DFT results

According to GGA-PBEsol, WRuIrCo (Pmmm) (on the lattice of NbRuIrCo) has a net magnetic moment μ of 0.00 μB/atom.
At the RPBE level, NbP (niobium phosphide) (I4$_1$md) shows a K$_0$ of 180 GPa. Experiment gives it a bulk modulus of 207 GPa (synchrotron XRD in a diamond anvil cell).
According to GFN1-xTB (tight binding), a 2D sheet of WMoS$_2$Se$_2$ (+0.8% uniaxial strain along a shortest lattice vector) has a calculated direct band gap of 1.657 eV.
At the PBE+U level, Ca$_3$Mn$_2$O$_5$ (Immm) shows a length of lattice vector a of 3.284 Å, a lattice parameter b of 3.949 Å and a length of lattice vector c of 20.40 Å.
According to PET-OMat-S (machine-learned potential), Cu$_4$CdCaSn$_2$S$_8$ (P-42m) has a minimum optical phonon frequency ω$_{min}$ at the Γ point (imaginary modes negative) of 43.05 cm-1.
At the GGA-PBE level, MnFe$_4$Pt$_2$Pd$_3$ (Pm) shows a N(E) within ~0.2 eV of E$_F$ of 0.710 states/eV per atom, a spin polarization around the Fermi energy of -52.54 % and a largest on-site spin moment of 3.681 μ_B.
According to HSE, Sc$_4$O$_3$S$_3$ (P2/m) (at 12 GPa) has a calculated direct band gap of 0.665 eV.
According to GGA-PBEsol, SrNi$_2$Ag$_3$ (P6/mmm) (+1% biaxial strain in the (0001) plane) has a strain perpendicular to the (0001) plane of -0.793 %.
At the revPBE+D3 level, SnGeO$_4$ (P2$_1$/c) shows a hole effective mass (harmonic mean over directions) of 1.574 m_e.
At the LDA level, Pb$_2$ZrTiO$_6$ (PZT 50/50) (Amm2) (-1% uniaxial strain along [100]) shows an energy relative to the unstrained structure of 0.758 meV atom⁻¹ and a uniaxial stress σ (positive in tension) of -1.771 GPa.
At the GFN1-xTB (tight binding) level, wurtzite SiGe (P6$_3$mc) (-0.75% uniaxial strain along [1-100]) shows a minimum optical phonon frequency ω$_{min}$ at the Γ point (imaginary modes negative) of 62.25 cm-1.
At the r²SCAN level, HfSSe (R3m) (+1.2% uniaxial strain along [1-100]) shows a calculated bandgap of 0.48 eV.